Calculated properties

formula	space group	theory	energy of formation [eV per atom]	expt.
SrGeO3	R-3	HSE	-2.20	-
TiN (titanium(III) nitride)	-	r²SCAN	-1.92	formation enthalpy = -336 kJ/mol (NaCl type, 298 K)
LiAc3SnS7	P63	r2SCANh	-2.00	-
Nd3Au3Sb4	I-43d, cubic	r2SCAN+rVV10	-1.01	-
RaCaSn	Pnma, orthorhombic	r²SCAN	-0.74	-
Sr5Cr3Os3O17	Cm, monoclinic	r²SCAN	-2.23	-
CuAlSiSe4	I-4, tetragonal	HSE	-0.65	-
Ti2Co2Sn	P4/mbm, tetragonal	r²SCAN	-0.31	-
CrOsO4	P-421m	r2SCAN+U	-1.72	-
ZrSnF6	R-3, rhombohedral	r²SCAN	-3.35	-
Cu4Sc5O10	C2/m	GGA-PBE	-2.42	-
LaIn(BO3)2	R-3	r2SCAN+U	-2.88	-
RhBC2N2	P-4m2, tetragonal	r²SCAN	0.01	-
NaThPo2	Fm-3m, cubic	r2SCAN+rVV10	-0.79	-
Ti9V3Ga4	R32, rhombohedral	GGA-PBEsol	-0.29	-
Mn2SiO4 (dimanganese silicate)	I-4, tetragonal	r²SCAN	-2.36	Mn2SiO4 (Pnma): formation enthalpy = -1730.5 kJ/mol, or -2.5622 eV/atom (298 K)
Cs5Pb2F9	R32, rhombohedral	r²SCAN	-2.74	-
AgMgPt2O6	Cmmm, orthorhombic	r²SCAN	-0.99	-
BiSeBr (bismuth selenide bromide)	Pnma, orthorhombic	r²SCAN	-0.63	-
Cs2CaCrF6	I4/mmm	r2SCAN+U	-3.31	-
Na2Co5O10	P-1, triclinic	r2SCAN+U	-1.25	-
BeAl2O4 (beryllium aluminium oxide)	P-3m1, trigonal	HSE	-3.03	BeAl2O4 (orthorhombic, Pnma): formation enthalpy = -2301.2 kJ/mol (298 K)
NiB	I4/mmm	r²SCAN	0.12	NiB (Cmcm): formation enthalpy = -46 kJ/mol (quoted from thermochemical reference data)
YScPd2	Fm-3m	r²SCAN	-0.87	-